Calculated properties

Task: estimate the r2SCAN+D3(BJ) result for monoclinic PSe2 (C2).
Answer: directionally averaged hole effective mass (harmonic mean) 1.024 m0

Task: estimate the r2SCAN+D3(BJ) result for trigonal PtS8Ti3 (P-3m1).
Answer: formation energy -1.3 eV/atom

Q: What does PBEsol+DMFT give for tetragonal Co4GeMo2PtSi4 (I4mm)?
A: The calculated band gap is 0.0 eV.

Q: What does rVV10 give for TaWV2S8 (P3m1)?
A: The net magnetization is 0.1 μB/atom.

Q: What does HSE06 hybrid DFT give for zinc-blende GaN (-1.6% strain applied along the [110] axis)?
A: The calculated band gap is 3.0 eV.
In experiments on unstrained GaN (zincblende, F-43m), the band gap is 3.27 eV (direct).

Q: What does r2SCAN meta-GGA give for CsCl-type CaTe (at 0.5 GPa)?
A: The volume per atom is 30 Å³ per atom.
In the lab, CaTe (Fm-3m) at ambient pressure shows a volume of 31.93 Å³/atom (diffraction).

Q: What does r2SCAN meta-GGA give for trigonal MnO6RaW (P312) (at 6 GPa)?
A: The maximum spin magnetic moment on a single atom is 2.807 μB.

Task: estimate the DFT (PBEsol) result for orthorhombic AlO5Zr2 (Cmcm).
Answer: density of states within about 0.4 eV of the Fermi energy 0.260 states/eV per atom

Q: What does DFT-LDA give for NaCl-type BiPu?
A: The Debye temperature from elastic constants is 165.2 K.

Q: What does DFT (PBEsol) give for orthorhombic Ge2NbSi4V2 (Fmm2)?
A: The bulk modulus K is 170 GPa.

Task: estimate the HSE06 hybrid DFT result for Na2BaPb2Te4 (C2/m).
Answer: calculated band gap 1.1 eV

Task: estimate the HSE06+BSE result for monoclinic B2O9S2 (C2) (ε_biax = +1.5% in the (001) plane).
Answer: ground-state direct-exciton binding energy 2.370 eV, photon energy of the first optically allowed exciton resonance 6.999 eV and n at 589 nm including e–h interaction 1.673